Formula	Space group	Theory	Static dielectric constant	measured
calcium tungstate	I4_1/a, No. 88	DFT-PBEsol	11.5	static permittivity = 10.7 (powder, microwave permittivity measurement)
chalcostibite copper antimony disulfide	-	PBE+D3	28.9	static permittivity = 100 (295 K, at 10 GHz, along chain axis)